{"formula": "BaSrO2", "sg": "P4/mmm", "xc": "DFT (PBE)", "electron effective mass m* [m0]": 0.52}
{"formula": "Pt2SSe3", "sg": "P2/m", "xc": "PET-MAD-S 1.6 (machine-learned potential)", "remark": "doubtful: it includes the strain energy of another functional's geometry", "enthalpy of formation [eV atom⁻¹]": -0.43}
{"formula": "B27 titanium monosilicide", "case": "Hf incorporated on the Ti sublattice, 12.5% Hf doping", "xc": "DFT (PBE)", "average DOS within approximately ±0.4 eV of the Fermi level [states/eV per atom]": 0.387}
{"formula": "tetragonal ZrCo₂Si₂", "sg": "I4/mmm", "case": "neutral vacant Co site, 25 atoms/cell", "xc": "DFT (PBEsol)", "average DOS within approximately ±0.4 eV of the Fermi level [states/eV per atom]": 0.567}
{"formula": "tetragonal Cd₂Y₂KCsN₄", "sg": "I4̄2m", "xc": "MACE-MPA-0 (machine-learned potential)", "VRH shear modulus G [GPa]": 14.10, "Young's modulus (Voigt–Reuss–Hill average) [GPa]": 37.59, "maximum phonon frequency at Γ (simulation cell) [cm-1]": 483.4, "ΔE_mix vs. P4̄m2 CsYCdN₂ and P4̄m2 KYCdN₂ [meV per atom]": 7.194, "ν_H": 0.333}
{"formula": "MnFe6", "sg": "C2/m", "case": "(100) surface, 8.9 Å film", "xc": "DFT (PBE)", "computed band gap E_g [eV]": 0.00}
{"formula": "trigonal GeSi₂C₂Sn", "sg": "P3m1", "case": "As incorporated on the Sn sublattice (site 1 of 2), 25% As doping", "xc": "DFT (PBEsol)", "average DOS within approximately ±0.4 eV of the Fermi level [states/eV per atom]": 0.151}
{"formula": "2H-copper aluminum oxide", "sg": "P6₃/mmc", "case": "ε_biaxial = -2.4%, strain plane (0001)", "xc": "DFT (PBE)", "a-axis length [Å]": 2.813, "unit cell dimension c [Å]": 11.48, "expt.": "unstrained CuAlO2 (P63/mmc): a = 2.863, c = 11.314 Å"}